Simulation summary

compound  space group  case  functional  remark  result  experimental value
BeCaBaSb2  Cmc2_1  -  PET-OMat-S (machine-learned potential)  without LO-TO splitting  top zone-centre optical mode 343 cm-1  -
GaAl3P2Bi2  R3m  +1.5% equibiaxial strain in (0001)  PBEsol+D3(BJ)  -  volume 25 Å³/atom  -
Zn4CdSTe4  I-4  -  HSE06  -  computed Eg (direct) 2.034 eV  -
magnesium cyanamide (MgCN2)  P6_3/mmc  [1-100], [11-20] shear strain component = +2.25%  PBEsol  without LO-TO splitting  top zone-centre optical mode 2281 cm-1  -
MnCo  P4/mmm  -  LDA  -  density of states within about 0.4 eV of the Fermi energy 1.781 states/eV per atom; spin polarization near the Fermi level -12.50 %; largest on-site spin moment 2.141 μ_B  -
CdZn3Te4  R3m  -  LDA  -  volume 29 Å³/atom  -
Al3CuAg2  Cmmm  at the lattice parameters of Ru2CuAl3  r²SCAN  without LO-TO splitting  top zone-centre optical mode 374 cm-1  -
molybdenum (Mo)  -  uniaxial strain ε = -1.5% along [001]  r²SCAN  -  density of states within about 0.2 eV of the Fermi energy 0.574 states/eV per atom; ⟨vF⟩ 8.322 10⁵ m/s; orientationally averaged unscreened plasma frequency 8.717 eV; intraband plasma energy for polarisation parallel to the basal plane 8.684 eV; c-axis unscreened plasma energy 8.783 eV; direction-averaged ρλ 6.193 10⁻¹⁶ Ω m²  Mo (Im-3m): product of resistivity and mean free path = 7.7 10⁻¹⁶ Ω m² (film, 295 K, by Fuchs' model, Fuchs-Sondheimer fit of resistivity against thickness); unstrained Mo (Im-3m): plasma energy = 7.5 eV, plasma energy = 7.46 eV (Drude fit by eye to infrared optical constants), plasma energy = 5.78 eV (from infrared Drude fit, optical)
ordered CdS0.75Te0.25  P-4m2  -  HSE06  -  average electron effective mass 0.14 m₀  -
PbSiCSn  P3m1  -  PBEsol  -  E_form 0.6 eV atom⁻¹  -
MnC2N2SeS  Cm  -  GW (G₀W₀@HSE06)  not the ground state  computed energy gap 4.5 eV  -
YTeH  C2/m  -  rVV10  -  G_VRH 5.45 GPa; isotropic Young's modulus in the Voigt–Reuss–Hill (VRH) scheme 13.81 GPa; Poisson's ratio νH in the Hill approximation 0.268  -
Cd4Mg2SeTe5  P3m1  -  revPBE0  -  computed energy gap 2.2 eV  -
TiBa2S2Te2  I4/mmm  -  r²SCAN  -  E_form -1.9 eV atom⁻¹  -
FeZrCa2O6  Fm-3m  -  LDA+U  -  density of states within about 0.2 eV of the Fermi energy 0.135 states/eV per atom; spin polarization near the Fermi level 100 %; largest on-site spin moment 3.693 μ_B  -
mercury oxide (HgO)  P6_3mc  -  PBEsol  -  volume 17 Å³/atom  HgO (Imm2): volume = 16.13 Å³/atom (diffraction)
Lu2SiS  R-3m  -  BEEF-vdW  -  volume 22 Å³/atom  -
niobium phosphide (NbP)  R3m  at the lattice parameters of ZrP  r²SCAN  -  ⟨dNN⟩ 2.638 Å; mean distance d_avg of the 6 nearest atoms from the Nb site 2.657 Å  -
Zn2TiSb  P4/mmm  -  BLYP  -  E_form 0.0 eV atom⁻¹  -
Ag2Pt6B  Fm-3m  -  PBEsol  -  minimum optical phonon frequency ω_min at the Γ point (imaginary modes negative) 59.55 cm-1; electron-phonon coupling parameter 0.402; conduction-electron mean free path at 300 K 8.027 nm  -
Co2ZnSn  Fm-3m  +0.8% biaxial strain in the (110) plane  HSE06  -  computed energy gap 0.0 eV  -
Pb2VI6  C2/m  -  rVV10  -  minimum optical phonon frequency ω_min at the Γ point (imaginary modes negative) 11.97 cm-1  -
AuAgTe2  P3m1  -  PBEsol  -  C13 55.87 GPa; C33 100.0 GPa; C44 8.51 GPa; orientationally averaged unscreened plasma frequency 4.553 eV; intraband plasma energy for polarisation parallel to the basal plane 4.732 eV; c-axis unscreened plasma energy 4.173 eV  -
Sn2Ag2Ni  P-6m2  at the lattice parameters of NiCu2Sn2  r²SCAN  -  minimum optical phonon frequency ω_min at the Γ point (imaginary modes negative) 96.27 cm-1  -
GaCdCuS3  Cm  -  HSE06  -  minimum optical phonon frequency ω_min at the Γ point (imaginary modes negative) 60.24 cm-1  -
WNbTaC2  P2/m  -  PET-MAD-S 1.6 (machine-learned potential)  -  volume 12 Å³/atom  -
ZnTa4C2S  P-6m2  -  r2SCAN+SOC  -  computed energy gap 0.0 eV  -
AgMgCsO2  Cmme  -  r2SCAN+D3(BJ)  -  volume 19 Å³/atom  -
InPOTeSe2  P1  -  SevenNet-l3i5 (machine-learned potential)  -  minimum optical phonon frequency ω_min at the Γ point (imaginary modes negative) 32.47 cm-1  -
Cs2H2S  I4/mmm  -  HSE06  -  mass density 3.609 g/cc; ⟨dNN⟩ 2.354 Å; unit-cell parameter a 5.888 Å; cell length c 7.959 Å; mean distance d_avg of the 18 nearest atoms from the Cs site 3.742 Å  -
Al4Zn3La2In  P-4m2  -  LDA  -  volume 20 Å³/atom  -
CsVOBrCl3  P1  +2% biaxial strain in the (100) plane, other dimensions held  N12-SX  -  computed Eg (direct) 2.244 eV  -